Simulation summary

r2SCAN+SOC gives HgZn3S2Te2 (R3m) a computed band gap of 0.0 eV. HSE06 hybrid DFT predicts that rhombohedral ordered In0.4Ga0.6P0.8Sb0.2 (R3m, #160) (+1.6% biaxial strain in the (0001) plane) has a computed band gap of 0.3 eV. LC-ωPBE gives ZnAlSbTe (R3m) a computed band gap of 6.4 eV. r2SCAN meta-GGA gives V6IrAl (Pm-3) a computed band gap of 0.0 eV. r2SCAN meta-GGA predicts that NaLiCdO2 (P3m1) (+3% biaxial strain in the (11-20) plane, other dimensions held) has a computed band gap of 1.3 eV. HSE06 hybrid DFT gives tetragonal Ga4GeAs2Se (I-42m, #121) a computed band gap of 1.2 eV. DFT-LDA gives tetragonal In2VTi3 (P4/mmm, #123) (at 10 GPa) a computed band gap of 0.0 eV. r2SCAN+rVV10 gives orthorhombic Ni2Re (Cmcm, #63) a computed band gap of 0.0 eV. LC-ωPBE predicts that trigonal ZnCoSr2O2Se2 (P3m1, #156) (-1% uniaxial strain along [11-20]) (remark: not the ground state) has a computed band gap of 7.3 eV. MGGAC gives rhombohedral Ga3GdO6 (R3, #146) (-2.4% uniaxial strain along [0001]) a computed band gap of 3.8 eV. HSE06 hybrid DFT gives orthorhombic GaSb (gallium antimonide) (Cmc2_1, #36) a computed band gap of 0.7 eV. In the lab, GaSb (sphalerite, F-43m) shows a band gap of 0.72 eV (at Γ). HSE06 hybrid DFT gives C15 Co2La a computed band gap of 0.0 eV. DFT-LDA predicts that trigonal Mo2HfSi2C5 (P3m1, #156) (on the lattice of TiMo2Si2C5) has a computed band gap of 0.0 eV. revM06 predicts that orthorhombic ordered Ga0.75Al0.25P0.25As0.75 (Pmm2, #25) (+1% biaxial strain in the (001) plane) has a computed band gap of 3.2 eV. HISS predicts that Lu6NbO12 (R-3) has a computed band gap of 0.0 eV. r2SCAN meta-GGA gives monoclinic NiCo2Ru2 (P2/m, #10) (-1% biaxial strain in the (001) plane) a computed band gap of 0.0 eV. TASK predicts that NiAs-type aluminum arsenide has a computed band gap of 0.0 eV. Experimentally, AlAs (phase not stated) has a band gap of 2.2 eV (at 0 or 4 K). HSE06 hybrid DFT predicts that cubic Tl2PdF6 (Fm-3m, #225) has a computed band gap of 3.1 eV. DFT (PBEsol) predicts that CsPS2 (R-3m) has a computed band gap of 0.5 eV. HSE06 hybrid DFT gives cinnabar-type mercury telluride (+2% biaxial strain in the (11-20) plane) a computed band gap of 1.6 eV. Measurements on unstrained HgTe (phase not stated) find a band gap of 0.0 eV (zero-gap material). rVV10 gives orthorhombic Sn2PtCdO6 (Cmmm, #65) (-1.5% uniaxial strain along [001]) a computed band gap of 0.0 eV. HSE06 hybrid DFT predicts that antiperovskite CuCo3N has a computed band gap of 0.0 eV. HSE06 hybrid DFT predicts that SrY2O4 (Pnma) has a computed band gap of 5.3 eV. In the lab, it shows a band gap of 6.1 eV (vacuum-ultraviolet reflectance). HSE06+D3(BJ) predicts that triclinic ordered NbOI1.5Br0.5 (P1, #1) has a computed band gap of 1.7 eV. DFT-LDA predicts that Ga4AlN4As (Imm2) has a computed band gap of 0.0 eV. DFT-LDA gives orthorhombic MgCa2PAs (Cmc2_1, #36) a computed band gap of 1.3 eV. B1WC predicts that tetragonal ordered Ga0.75Al0.25N (I-42m, #121) (-4.5% uniaxial strain along [001]) has a computed band gap of 3.5 eV. When Ga0.75Al0.25N (alloy, P63mc) is measured, the band gap is 3.95 eV (film, 106 nm, 300 K, spectroscopic ellipsometry). DSH gives B3 beryllium sulfide (-0.75% biaxial strain in the (110) plane) a computed band gap of 4.5 eV. When unstrained BeS (F-43m) is measured, the band gap is 5.5 eV. HSE06 hybrid DFT predicts that tetragonal ordered Ba0.5Sr0.5O (P4/mmm, #123) has a computed band gap of 3.6 eV. r2SCAN+SOC gives monoclinic Au2ThAg2Se4 (C2/m, #12) a computed band gap of 0.0 eV. PBEsol0 predicts that tetragonal ordered Mg0.8Zn0.2O (I4/m, #87) has a computed band gap of 6.0 eV. HSE06 hybrid DFT predicts that hexagonal AuAgK6O2 (P-6m2, #187) has a computed band gap of 1.8 eV.